First-principles data

compound  symmetry  case  theory  remark  result  experiment
BaSnO3  Imma  -  SCAN  -  V/N 14.1 Å³ per atom  BaSnO3 (Pm-3m): volume = 13.87 Å³/atom (diffraction)
AlBN2  #156  at 4 GPa  LDA  doubtful: the gap is so narrow that the bands may be crossed or inverted  calculated bandgap energy 0.14 eV  -
HfTiGe2O8  Pm  +2.4% uniaxial strain along [010], other dimensions held  PBE  doubtful  conduction-band effective mass 4.59 mₑ  -
tin(IV) sulfide  #194  -  PBE+D3(BJ)  -  energy per atom referenced to the P63mc structure 277.2 meV per atom  -
WSnSe4  Pmn21  -  PBEsol+SOC  -  density of electronic states g(E) within roughly 0.4 eV on either side of the Fermi level 0.429 states/eV per atom  -
elemental silver  -  -  GFN1-xTB (tight binding)  -  longitudinal sound velocity vl (polycrystalline) 3.911 km/s; S-wave velocity of the polycrystalline material 1.581 km/s; Debye temperature from elastic constants 200.1 K  longitudinal speed of sound = 3.7 km/s, transverse speed of sound = 1.61 km/s (polycrystal, 295 K), Debye temperature = 212 K
AuIn4  #68  (010) biaxial strain, ε = +1%  vdW-DF2  -  V/N 31.8 Å³ per atom  -
CoPtSn4  #123  -  MACE-MPA-0 (machine-learned potential)  -  incompressibility 87 GPa  -
GaAlP2  #115  (001) biaxial strain, ε = +1%  revPBE  -  directionally averaged hole effective mass (harmonic mean) 0.291 mₑ  -
ZrHfO4  Cmmm  on the lattice of ZrTiO4  PBEsol  -  calculated bandgap energy 3.61 eV  -
Al2AsSb  #156  +1% [0001] uniaxial strain  PBE  doubtful: the gap is so narrow that the bands may be inverted  directionally averaged hole effective mass (harmonic mean) 0.190 mₑ  -
CdZnSSe  #156  (11-20) biaxial strain, ε = +1.5%  HSE06@PBE  -  calculated bandgap energy 1.48 eV  Cd0.5Zn0.5S0.5Se0.5 (wurtzite, P63mc): band gap = 2.45 eV (film, 300 K, optical transmission)